With r2SCAN, we obtain for Ba3Cu6Sn2Sb4 in I4/mmm a formation energy from the elements of -0.51 eV/atom.

With HSE06, with the vacuum from r2SCAN+rVV10, we obtain for the (110) surface of CuBe2AlTe4 in I-42m a HSE06 ionization potential of 5.41 eV and a depth of the HSE06 conduction band edge below the vacuum level at the most stable surface of 3.15 eV.

Calculations on Ge-containing Si(001) at −3% strain in equilibrium with a reservoir of Cl at Δμ = −0.35 eV with r2SCAN yield an E_surf of 0.774 J/m2, a clearing threshold in Δμ of -0.947 eV, a distance from a phase boundary of 0.60 eV and an E_seg of -0.0307 eV.

With r2SCAN, we obtain for intermetallic UPt2 in Cmcm, no. 63 a V/N of 19.7 Å3/atom. When UPt2 (Cmcm) is measured, the volume is 18.61 Å³/atom (diffraction).